cubic K₂PdH₆ (space group Fm3̄m, no. 225) by SOGGA → volume 14.5 Å³ per atom
orthorhombic Cs₂HfO₃ (space group Cmcm, no. 63) by DFT (PBEsol) → lowest optical phonon at the zone centre (negative if imaginary) 36.71 cm⁻¹, mean electronic relative permittivity 3.598, long-wavelength refractive index (mean over directions) 1.897
tetragonal K₂LiAg₃V₂O₈ (space group P4̄, no. 81) by GW (G0W0@r²SCAN) → calculated smallest direct gap 3.452 eV
triclinic Na₂AlGaSSe₃ (space group P1, no. 1) by MACE-MPA-0 (machine-learned potential) → bulk modulus 30 GPa
NiCO3 (space group R-3c), +1% uniaxial strain along [1-100] by DFT (r2SCAN) (remark: not the ground state) → calculated band gap 2.41 eV
Ti3NbSi2 (space group Fmm2), on the lattice of ZrTi3Si2 by DFT (r2SCAN) → density of states within about 0.2 eV of the Fermi level 0.574 states/eV per atom
rhombohedral ZnAl₄Sb₄S (space group R3m, no. 160) by DFT (r2SCAN) → mean electron mass 0.19 electron masses
rhombohedral Sn₂TaZrO₆ (space group R3m, no. 160) by MACE-MPA-0 (machine-learned potential) → shear modulus (Hill average) 30.53 GPa, Young's modulus (Hill average) 82.63 GPa, Poisson's ratio (Hill average) 0.353, longitudinal speed of sound in a polycrystal 4.455 km/s, transverse speed of sound in a polycrystal 2.121 km/s, elastic Debye temperature 289.2 K
rhombohedral Au₃NbS₃Se (space group R3m, no. 160) by hybrid DFT (HSE06) → calculated band gap 1.32 eV
CsBi2NbSe6 (space group C2/m) by mBEEF (remark: doubtful: it includes the strain energy of another functional's geometry) → energy of formation -0.60 eV per atom
monoclinic AuPTe (space group Cm, no. 8), uniaxial strain ε = +2.4% along [010] by DFT (PBEsol) → longest distance from Au to its first shell of neighbours 3.111 Å, mean transverse strain -0.979 %
tetragonal Lu₄SiSe₃ (space group I4/mmm, no. 139) by DFT (PBEsol) → energy of formation -1.51 eV per atom
tetragonal MoInOF₂ (space group P4/mmm, no. 123) by DFT (PBEsol) → volume 14.2 Å³ per atom
In2NP (space group Cm) by DFT (r2SCAN) → calculated band gap 0.00 eV
rhombohedral ZnAl₂Se₄ (space group R3̄m, no. 166), biaxially strained by +2% in the (0001) plane by r²SCAN+D4 → hole mass (harmonic mean over directions) 0.750 m_e
rhombohedral Sc₂Pd₄ZnIn (space group R3̄m, no. 166) by PET-OMAD-S (machine-learned potential) → volume 16.2 Å³ per atom
orthorhombic Ga₂AlB₂N₅ (space group Imm2, no. 44), applied [010]–[001] shear of +5.4% by DFT (r2SCAN) → mean distance to the nearest neighbour 1.686 Å, shortest distance from Ga to its first shell of neighbours 1.890 Å, longest distance from Ga to its first shell of neighbours 1.945 Å
HfTi2VO8 (space group C222) by DFT (PBEsol) → net moment 0.08 μB per atom
Sn4Si7C (space group Pm), +2% biaxial strain in the (010) plane by DFT (r2SCAN) → lattice constant a 7.110 Å, lattice constant b 3.930 Å, lattice constant c 9.895 Å, density 4.105 g/cm³, mean distance to the nearest neighbour 2.343 Å, shortest distance from C to its first shell of neighbours 1.942 Å
trigonal SrCu₂SnSb₂ (space group P3̄m1, no. 164) by DFT (PBEsol) → density of states within about 0.2 eV of the Fermi level 0.178 states/eV per atom, shear modulus (Hill average) 24.27 GPa, Young's modulus (Hill average) 63.74 GPa, elastic constant C11 109.0 GPa, elastic constant C12 60.20 GPa, elastic constant C13 40.45 GPa
graphite (C) (space group P6₃/mmc, no. 194) by DFT (LDA) → volume 8.3 Å³ per atom [experiment: volume 8.82 Å³/atom (diffraction)]
rhombohedral Mg₂Co₃Ga (space group R3̄m, no. 166) by SevenNet-l3i5 (machine-learned potential) → elastic constant C44 36.87 GPa, Poisson's ratio (Hill average) 0.329, longitudinal speed of sound in a polycrystal 5.206 km/s, transverse speed of sound in a polycrystal 2.627 km/s, elastic Debye temperature 363.6 K
trigonal CsSnBiBr₆ (space group P312, no. 149) by TM → mean electron mass 0.66 electron masses
trigonal Ba₃Mg₂Cu₂Bi₄ (space group P3̄m1, no. 164), +2% biaxial strain parallel to (0001), zero out-of-plane strain by B1WC (remark: doubtful: the run may have ended in a false, metastable or unconverged electronic or spin state) → calculated smallest direct gap 0.347 eV